crystal, space group, case, method, calculated band gap [eV], measured
Cu₂GaAlO₄, P2/m, on the lattice of Cu2InAlO4, HSE03, 2.19, "unstrained CuAl0.5Ga0.5O2 (alloy, R-3m): band gap = 2.84 eV (optical absorption)"
Cu₂MgSiO₄, P3̄m1, at 3 GPa, PBE, 0.00, -
cubic KTaO₃, -, -, mBJ, 3.50, band gap = 3.5 eV (perovskite)
1T-HfS2, P-3m1, -, GW (G0W0@PBE), 1.79, band gap = 2.0 eV (1T layered)